{"compound": "InCsTe3", "space_group": "P21/c", "system": "(0 1 0) surface, 6.6 Å thick layer", "method": "LDA", "IP [eV]": 4.60}
{"compound": "GaAl4Sb5", "space_group": "Imm2", "system": "(100) surface, 6.5 Å film", "method": "vdW-DF2", "IP [eV]": 4.88}
{"compound": "ZrO2", "space_group": "P42/nmc", "system": "(1 0 0) surface, 5.4 Å thick layer", "method": "r2SCAN", "E_vac − E_CBM [eV]": 1.92, "experimental value": "ZrO2 (phase not stated): electron affinity = 2.5 eV"}
{"compound": "ordered In0.5Ga0.5N", "space_group": "P3m1", "system": "phosphorus substituting for nitrogen (site 3 of 6), substitution level 1/18", "method": "PW91", "remark": "doubtful: it includes the strain energy of another functional's geometry", "energy of substitution [eV]": 0.63}
{"compound": "Zr2S2SeTe", "system": "neutral tellurium-on-selenium antisite defect in a sheet, 36-atom simulation cell", "method": "BLYP", "remark": "doubtful", "work function φ [eV]": 4.69}
{"compound": "hexagonal close-packed Ru", "method": "WC", "near-Fermi-level density of states (DOS, window half-width ≈ 0.4 eV) [states/eV per atom]": 0.808}
{"compound": "Li6GeMoO8", "space_group": "P2", "system": "F substituting for O (next to 5 Li and 1 Mo), 6.25% F", "method": "PBE", "remark": "doubtful", "max. atomic spin moment ms [Bohr magnetons]": 0.406}
{"compound": "AlSrSi", "space_group": "P-6m2", "system": "neutral aluminum-on-silicon antisite defect, 24-atom simulation cell", "method": "MS2", "near-Fermi-level density of states (DOS, window half-width ≈ 0.4 eV) [states/eV per atom]": 0.370}
{"compound": "PbCa3F8", "space_group": "P4/mmm", "system": "neutral fluorine self-interstitial, 24-atom simulation cell", "method": "r2SCAN", "total magnetic moment per cell [Bohr magnetons]": 1, "max. atomic spin moment ms [Bohr magnetons]": 0.185}
{"compound": "NbAlMg2O6", "space_group": "R3", "method": "SevenNet-0 (machine-learned potential)", "bulk elastic modulus [GPa]": 158}
{"compound": "CuBe3", "space_group": "C2/m", "system": "(0 0 1) surface, 12.8 Å thick layer", "method": "PBEsol", "work function φ [eV]": 4.58}
{"compound": "GaBNSb", "space_group": "R3m", "method": "LDA", "near-Fermi-level density of states (DOS, window half-width ≈ 0.2 eV) [states/eV per atom]": 0.130}
{"compound": "O3-RhNaO2", "system": "-3% biaxial strain in the (0001) plane", "method": "PBEsol", "a-axis lattice constant [Å]": 3.028, "c [Å]": 15.78, "experimental value": "unstrained RhNaO2 (R-3m): a = 3.097, c = 15.527 Å (diffraction)"}
{"compound": "NbVO4", "space_group": "Cmmm", "method": "PBEsol", "near-Fermi-level density of states (DOS, window half-width ≈ 0.4 eV) [states/eV per atom]": 0.542, "DOS spin polarization near EF [%]": 81.05, "max. atomic spin moment ms [Bohr magnetons]": 1.450}
{"compound": "SnIn", "space_group": "C2/m", "system": "(0 1 0) surface, 8.2 Å thick layer", "method": "PBEsol", "remark": "doubtful: the k-mesh, or the interpolation on it, may be too coarse", "near-Fermi-level density of states (DOS, window half-width ≈ 0.2 eV) [states/eV per atom]": 0.584}
{"compound": "HfNb3O8", "space_group": "Immm", "system": "fluorine substituting for oxygen (site 3 of 5), substitution level 1/16", "method": "AM05", "near-Fermi-level density of states (DOS, window half-width ≈ 0.4 eV) [states/eV per atom]": 0.310}
{"compound": "ZnCd3S2Se2", "space_group": "Cm", "system": "(0 1 0) surface, 10.4 Å thick layer", "method": "HSE06@PBE", "E_vac − E_CBM [eV]": 4.15}
{"compound": "FeW", "space_group": "Pm-3m", "method": "EAM (force field)", "mixing energy relative to W and Fe in the Im-3m structure [meV per atom]": -234.5}
{"compound": "phenacite-type Ge3N4", "system": "(0001) surface, 6.2 Å thick layer", "method": "SevenNet-0 (machine-learned potential)", "surface energy per unit area [J/m²]": 1.81}
{"compound": "ordered Rb0.5Na0.5F", "space_group": "P4/mmm", "system": "(1 1 0) surface, 13.2 Å thick layer", "method": "LDA", "calculated Eg (direct) [eV]": 4.523}
{"compound": "zinc-blende GaP", "space_group": "F-43m", "system": "(110) surface, 5.8 Å film", "method": "PBEsol", "E_vac − E_CBM [eV]": 5.09, "experimental value": "electron affinity = 3.45 eV (single crystal, (110) face, cleaved surface, approximate preliminary value, photoemission)"}
{"compound": "Au2Sc3CsTe6", "space_group": "C2/m", "method": "LDA", "a-axis lattice constant [Å]": 17.29, "unit-cell parameter b [Å]": 4.146, "c [Å]": 10.33, "D_calc [g cm⁻³]": 6.855, "mean nearest-neighbour (NN) spacing [Å]": 2.855, "conventional unit cell angle β [deg]": 110.9}
{"compound": "Pb2SSe", "space_group": "P2/m", "system": "(110) surface, 7.4 Å film", "method": "PBEsol", "mean nearest-neighbour (NN) spacing [Å]": 2.740, "slab thickness between the outermost nuclei [Å]": 6.562, "shortest interatomic distance [Å]": 2.672}
{"compound": "PdTh", "space_group": "Pnma", "system": "(0 0 1) surface, 11.6 Å thick layer", "method": "r2SCAN", "near-Fermi-level density of states (DOS, window half-width ≈ 0.2 eV) [states/eV per atom]": 1.000}
{"compound": "ZrMg2O4", "space_group": "I-42d", "system": "nitrogen substituting for oxygen, doped with 6.25% nitrogen", "method": "r2SCAN", "a-axis lattice constant [Å]": 7.294, "c [Å]": 7.217, "average of the 3 shortest interatomic distances from the doping site [Å]": 2.065, "per-atom volume change ΔV/V0 [%]": 1.219}
{"compound": "ordered Cd0.75Zn0.25S", "space_group": "P-43m", "method": "r2SCAN", "a-axis lattice constant [Å]": 5.761}
{"compound": "LiGd", "space_group": "Pm-3m", "system": "(1 1 0) surface, 5.2 Å thick layer", "method": "r2SCAN+D4", "work function φ [eV]": 3.25}
{"compound": "alpha-CsCl", "space_group": "Pm-3m", "system": "(1 1 0) surface, 11.5 Å thick layer", "method": "PBEsol", "slab thickness between the outermost nuclei [Å]": 8.525, "shortest interatomic distance [Å]": 3.460}
{"compound": "Ti2SrBaO6", "space_group": "Pmm2", "system": "fluorine substituting for oxygen (site 2 of 4), doped with 16.7% fluorine", "method": "PBE", "remark": "doubtful: the moment doesn't fit the electron count, so bands are partly filled on this k-mesh", "total magnetic moment per cell [Bohr magnetons]": 0.516, "max. atomic spin moment ms [Bohr magnetons]": 0.297}
{"compound": "β-TaNO", "space_group": "P21/c", "system": "(001) surface, 10.3 Å film", "method": "rVV10", "E_vac − E_CBM [eV]": 5.27}
{"compound": "CaPt5", "space_group": "P6/mmm", "system": "Sr substituting for Ca, 1 in 6", "method": "PET-OMat-S (machine-learned potential)", "energy of substitution [eV]": -0.08}
{"compound": "CoFe2O3", "space_group": "I4/mmm", "method": "PBE", "calculated E_gap [eV]": 0.00}